Simulation summary

## CaMg2As2 in P-3m1
r2SCAN results
elastic modulus C13: 25.70 GPa
elastic modulus C33: 95.86 GPa
elastic modulus C44: 43.44 GPa
Poisson's ratio (Hill): 0.202
polycrystalline longitudinal sound velocity: 5.677 km s⁻¹
polycrystalline transverse sound velocity: 3.469 km s⁻¹

## AlGa2O6Sc in Cm, #8
LDA results
volume: 10.4 Å3/atom

## C2TaTi in R-3m, #166, at the lattice parameters of HfTaC2
WC results
DOS within ~0.2 eV of E_F: 0.331 states/eV per atom
average electron speed at the Fermi level: 6.213 10⁵ m/s

## FeMn2SSe2 in P3m1, #156
PBEsol results
DOS within ~0.2 eV of E_F: 0.628 states/eV per atom
spin polarisation near the Fermi level: -7.79 %
maximum local spin moment: 3.687 μB

## HfS5SeSn2 in P3m1, #156
r²SCAN+D3(BJ) results
calculated E_g: 1.07 eV

## ordered Hf0.5Zr0.5O2 in Pc, #7, +2.25% [001] uniaxial strain
r2SCAN results
calculated min. direct gap: 4.421 eV

## CdZnS2 in P3m1
PET-OMAD-S (machine-learned potential) results
relative total energy (R3m phase taken as zero): 1.19 meV per atom

## ordered Sn0.5Ge0.5Te, two-dimensional crystal
HSEsol results
remark: doubtful
ionisation energy: 4.15 eV

## h-BN in P63/mmc, #194, -1.5% (0001) biaxial strain
r²SCAN+rVV10 results
volume: 8.6 Å3/atom
experiment: unstrained BN (P63/mmc): volume 9.04 Å³/atom (diffraction)

## TaReSi in Ima2, +1% biaxial strain in the (100) plane
PET-MAD-S 1.6 (machine-learned potential) results
volume: 14.9 Å3/atom

## half-Heusler FeNbSb
r²SCAN+rVV10 results
Poisson's ratio (Hill): 0.286
polycrystalline longitudinal sound velocity: 5.896 km s⁻¹
polycrystalline transverse sound velocity: 3.228 km s⁻¹
Debye temperature (elastic): 415.0 K
experiment: Debye temperature 375 K (polycrystal, calorimetric, C/T vs T² fit below 11 K)

## MgO4SnZn in Imma, #74
LDA results
calculated min. direct gap: 0.893 eV